DFT results

crystal	space group	case	functional	remark	result	measured
wurtzite cadmium(II) selenide	#186	-	DFT-PBE	-	average volume per atom 30.0 A^3/atom	volume 28.05 Å³/atom (diffraction)
rhombohedral PtNiTe2	#160	neutral point defect Vac_Pt, 28-atom cell	DFT-PBEsol	-	mean radial shift ⟨Δr⟩ of the defect's first neighbours (negative if inward) -0.550 Å; greatest distance moved by any host atom 0.702 Å	-
trigonal Ta2NbV3N6	#157	-	PET-MAD-S 1.6 (machine-learned potential)	-	enthalpy of formation -1.00 eV/atom	-
tetragonal CoNiSi4	#123	point defect Au_Ni, 1 in 4	DFT-PBEsol	-	density of electronic states g(E) within roughly 0.4 eV on either side of the Fermi level 0.186 states/eV per atom	-
monoclinic Ti2SiGe	#12	point defect In_Si, 25% In	DFT-PBEsol	-	density of electronic states g(E) within roughly 0.4 eV on either side of the Fermi level 0.655 states/eV per atom	-
Nb2AsP	Pmm2	(100) surface, 11.8 Å film	optB88-vdW	doubtful: it includes the strain energy of another functional's geometry	surface energy σ 2.41 J/m2	-
(110)-oriented tetragonal Pb3S2Se surface	#139	6.0 Å film	PET-OMAD-S (machine-learned potential)	-	surface energy σ 0.17 J/m2	-
monoclinic BiPTa2O4S4	#8	nanosheet, 1 layer	PBE+D3(BJ)	-	energy of cleavage 0.35 J/m2	-
HfCoNiSi2	I-4m2	(100) surface, 5.5 Å film	DFT-PBEsol	-	net spin moment 0.06 Bohr magnetons per atom	-
MnP-type PtGe	Pnma	(010) surface, 7.4 Å film	SCAN	doubtful: it includes the strain energy of another functional's geometry	surface energy σ 1.37 J/m2	-
Sb6SSe2Te6	Cm	sheet, 1 layer	SevenNet-l3i5+D3(BJ) (machine-learned potential)	-	energy of cleavage 0.45 J/m2	-
Sb3Ga3Se6TeS2	-	nanosheet	DFT-PBEsol	-	average nearest-neighbor distance 2.635 Å; thickness d from the bottommost to the topmost atom 6.707 Å; length of lattice vector a 6.650 Å; mean nearest-neighbour (NN) distance of tellurium for a coordination number of 3 2.946 Å; mean nearest-neighbour (NN) distance of sulfur for a coordination number of 3 2.624 Å	-
cubic Ge5C3	#215	-	DFT-PBE	-	enthalpy of formation 0.60 eV/atom	-
rutile MoO2	P42/mnm	neutral Mo vacancy, 24-atom cell, O-rich	LAK	doubtful: it includes the strain energy of another functional's geometry	formation enthalpy -3.25 eV	-
rhombohedral KLuS2 (potassium lutetium sulfide)	#166	(11-20) facet, 4.0 Å film	DFT-PBE	-	surface energy σ 0.45 J/m2	-
(11-20)-oriented trigonal GaInAsBi surface	#156	6.5 Å film	DFT (LDA)	-	calculated minimum direct band gap 0.807 eV	-
rhombohedral CdBe3SSe3	#160	point defect I_S, 1 in 4	DFT (r2SCAN)	doubtful	total spin moment per cell 0.199 Bohr magnetons; maximum atom-resolved spin moment 0.007 Bohr magnetons	-
tetragonal bismuthyl chloride	#129	nanosheet, 1 layer	SevenNet-0+D3(BJ) (machine-learned potential)	-	enthalpy of formation -1.39 eV/atom	-
(010)-oriented monoclinic MgCd2ZnTe4 surface	#8	4.6 Å film	DFT-PBE	-	surface energy σ 0.18 J/m2	-
trigonal SnSi5	#156	point defect P_Si (site 2 of 5), 1 in 20	DFT-PBE	-	length of lattice vector a 4.009 Å; c lattice constant 9.761 Å; mean distance between the dopant and its 4 nearest neighbours 2.476 Å; relative change in volume per atom -0.515 %	-
(110)-oriented monoclinic Ca2Ti2MnO8 surface	#12	10.4 Å film	DFT (r2SCAN)	doubtful: it includes the strain energy of another functional's geometry	surface energy σ 1.04 J/m2	-
(10-10)-oriented trigonal AuCuIn2 surface	#164	3.6 Å film	DFT-PBEsol	-	workfunction 4.12 eV	-
hexagonal Mg3ZnIn2	#189	neutral point defect Vac_In, 36-atom cell, from the pure elements	RPBE	doubtful: it includes the strain energy of another functional's geometry	formation enthalpy 0.25 eV	-
monoclinic In2GaSe2S	#8	-	r2SCAN+D3(BJ)	-	calculated band-gap energy 1.01 eV	-
(11-20)-oriented rhombohedral CoNiGe2Si2 surface	#160	5.8 Å film	DFT (r2SCAN)	-	density of electronic states g(E) within roughly 0.2 eV on either side of the Fermi level 0.608 states/eV per atom	-
rhombohedral ScAl3O6	#146	-	DFT-PBEsol	-	ρ 3.992 g cm⁻³; average nearest-neighbor distance 1.887 Å; length of lattice vector a 4.918 Å; c lattice constant 13.22 Å; mean nearest-neighbour (NN) distance of aluminum for a coordination number of 6 1.930 Å	-
wurtzite InN	P63mc	C substituting for N, 25% C	revPBE+D3(BJ)	doubtful	total spin moment per cell 0.324 Bohr magnetons; maximum atom-resolved spin moment 0.266 Bohr magnetons	-
orthorhombic Fe2PtPd	#47	-	WC	-	density of electronic states g(E) within roughly 0.2 eV on either side of the Fermi level 0.641 states/eV per atom; ⟨v_F⟩ 4.479 10⁵ m/s; DOS spin polarization near E_F -49.56 %; maximum atom-resolved spin moment 2.917 Bohr magnetons	-
rhombohedral BaPb3	#166	-	DFT (LDA)	doubtful: it includes the strain energy of another functional's geometry	enthalpy of formation -0.43 eV/atom	formation enthalpy -42 kcal/mol, or -0.455 eV/atom (298 K)
(100)-oriented orthorhombic Ta2AsP surface	#44	10.1 Å film	DFT-PBE	-	average nearest-neighbor distance 2.508 Å; height difference between the highest and lowest nuclei in the film 8.888 Å; closest atom–atom distance 2.371 Å	-
tetragonal SnSi2Ge3	#119	-	DFT-PBE	doubtful: the gap is so narrow that the bands may be inverted	electron band mass 0.11 m₀	-
CoPd2Ni3	Amm2	(010) surface, 3.7 Å film	DFT-PBE	-	net spin moment 0.83 Bohr magnetons per atom	-